First-principles data

1. Mg4CdTe5 (I-4m2): PBEsol calculated direct band gap 1.891 eV
2. Sc2InN3 (P-3m1): PBEsol calculated direct band gap 2.050 eV
3. strontium telluride (P6_3/mmc), +2.4% uniaxial strain along [11-20], other dimensions held: HSE06 calculated direct band gap 2.954 eV [measured: unstrained SrTe (Fm-3m): smallest direct gap 3.6 eV (optical spectroscopy)]
4. ordered ZnS0.5Se0.5 (I-42d), -0.5% biaxial strain in the (110) plane: HSE06 calculated direct band gap 2.766 eV, strain-induced change in total energy 0.434 meV/atom, average in-plane stress (tensile positive) -0.650 GPa
5. ordered YInSe2.5S0.5 (Cm): HSE06+D3(BJ) calculated direct band gap 1.379 eV
6. Bi1 In2 N6 Sc3 (P3m1): GW (G0W0 from HSE06) calculated direct band gap 2.607 eV
7. Ag4 Br5 Na1 (I4/mmm), +1.6% biaxial strain in the (001) plane: GFN1-xTB (tight binding) calculated direct band gap 2.454 eV
8. Al3 As1 In3 P5 (Cm): HISS calculated direct band gap 2.634 eV, harmonic mean of the directional hole effective masses 0.350 m_e
9. Hf2 O6 Pb1 Sr1 (Imm2): DD-r²SCANH calculated direct band gap 5.514 eV
10. Cd3HgZn3Se7 (R3m), on the lattice of Cd3HgZn3S7: PBEsol calculated direct band gap 0.321 eV
11. Ca1 La2 O6 Ti1 (R-3): PBEsol calculated direct band gap 3.330 eV
12. ordered Mg0.2Zn0.8S (I-4): PBEsol+D3(BJ) calculated direct band gap 2.242 eV